Benchmark for 1T-TiTe2

Cohesive energy. Calculations give 4.14 eV/atom with r2SCAN+rVV10, 3.9 eV/atom with r²SCAN and 4.07 eV/atom with PBE. Experiment gives 3.84 eV per atom (heats of formation).

Density. Calculations give 6.677 g/cm³ with PBE+D3(BJ), 6.2 g/cm³ with r2SCAN+D3, 6.1 g/cm³ with optB88-vdW, 6.34 g/cm³ with optB86b-vdW, 5.82 g/cm³ with r²SCAN, 6.82 g/cm³ with LDA, 6.606 g/cm³ with PBEsol, 6.06 g/cm³ with r2SCAN+D4, 6.217 g/cm³ with r2SCAN+D3(BJ), 5.87 g/cm³ with PBE, 5.997 g/cm³ with rVV10, 6.38 g/cm³ with vdW-DF3-opt2, 6.14 g/cm³ with r2SCAN+rVV10 and 6.32 g/cm³ with rev-vdW-DF2. Measurements give 6.24 g/cm³, 6.28 g/cm³ and 6.26 g/cm³ (CdI2 type, X-ray diffraction).

Lattice constant c. Calculations give 6.611 Å with optB88-vdW, 6.92 Å with r2SCAN-L, 7.061 Å with PBE0, 6.529 Å with optB86b-vdW, 6.543 Å with r2SCAN+D3(BJ), 6.935 Å with vdW-DF2, 6.497 Å with vdW-DF3-opt2, 6.335 Å with LDA, 6.44 Å with PBEsol, 6.835 Å with BEEF-vdW, 7.065 Å with HSE06, 6.238 Å with HSE06+D3, 6.922 Å with r²SCAN and 6.976 Å with PBE. Experiment gives 6.491 Å (octahedral coordination), 6.498 Å (diffraction structure refinement), 6.51 Å (CdI2 type (C6)) and 6.529 Å (CdI2 type).

Resistivity at 300 K. Calculations give 48 μΩ cm with PBEsol+SOC, 42.27 μΩ cm with PBEsol and 88 μΩ cm with r²SCAN. Experiment gives 439 μΩ cm (single crystal, 295 K).

Formation energy. Calculations give -0.714 eV/atom with PBEsol, -0.725 eV/atom with vdW-DF3-opt1, -0.837 eV/atom with PBE0, -0.831 eV/atom with HSE06, -0.736 eV/atom with LDA, -0.827 eV/atom with HSE06, corrected for spin-orbit coupling, -0.695 eV/atom with LAK, -0.711 eV/atom with rev-vdW-DF2, -0.696 eV/atom with revPBE+D3, -0.777 eV/atom with RPA@r2SCAN, -0.701 eV/atom with PBE, -0.671 eV/atom with BEEF-vdW, -0.827 eV/atom with r²SCAN and -0.659 eV/atom with vdW-DF2. In the lab it is -50.9 kcal/mol, or -0.736 eV/atom (formation enthalpy).

Band gap. Calculations give 0.00 eV with rVV10, 0.00 eV with AM05, 0.00 eV with PBE0, 0.00 eV with PBE, 0.00 eV with r²SCAN, 0.00 eV with HSE06, 0.00 eV with GW (G₀W₀@PBEsol), 0.00 eV with revPBE+D3, 0.00 eV with PBEsol, 0.00 eV with GLLB-SC, on the r2SCAN+rVV10 structure, 0.00 eV with revPBE, 0.00 eV with LDA, 0.00 eV with SCAN+rVV10 and 0.00 eV with HSE06+D3(BJ). In the lab it is 0 eV (metallic, no gap).

Bulk modulus. Calculations give 35.22 GPa with rev-vdW-DF2, 41.96 GPa with PBE+D3(BJ), 21 GPa with r²SCAN, 31 GPa with r2SCAN+rVV10, 37.77 GPa with vdW-DF3-opt1, 28 GPa with r2SCAN+D4 and 33.02 GPa with r2SCAN+D3(BJ). Experiment gives 28.6 GPa (1T, CdI2-type trigonal, powder, high-pressure synchrotron XRD).

Lattice constant a. Calculations give 3.69 Å with AM05, 3.666 Å with LDA, 3.762 Å with PBE, 3.696 Å with PBE+D3(BJ), 3.783 Å with r2SCAN+rVV10, 3.801 Å with BEEF-vdW, 3.759 Å with OFR2, 3.772 Å with HSE06, 3.717 Å with vdW-DF-cx, 3.771 Å with r2SCAN+D3, 3.696 Å with PBEsol, 3.783 Å with PBE0, 3.804 Å with r²SCAN and 3.658 Å with revPBE+D3. Experiment gives 3.757 Å (CdI2 type), 3.764 Å (CdI2 type, X-ray diffraction), 3.777 Å (diffraction) and 3.773 Å.

Volume. Calculations give 26.48 Å³/atom with optB86b-vdW, 29.17 Å³/atom with PBE0, 23.73 Å³/atom with PBEsol+D3(BJ)-ATM, 25.73 Å³/atom with vdW-DF-cx, 24.49 Å³/atom with HSE06+D3, 28.83 Å³/atom with r²SCAN, 27.25 Å³/atom with r2SCAN+D3(BJ)-ATM, 27.19 Å³/atom with SCAN+rVV10, 26.29 Å³/atom with vdW-DF3-opt2, 28.6 Å³/atom with PBE, 25.39 Å³/atom with PBEsol, 29.05 Å³/atom with r2SCAN0, 29.17 Å³/atom with HSE06 and 26.53 Å³/atom with rev-vdW-DF2. Measurements give 26.76 Å³/atom (diffraction).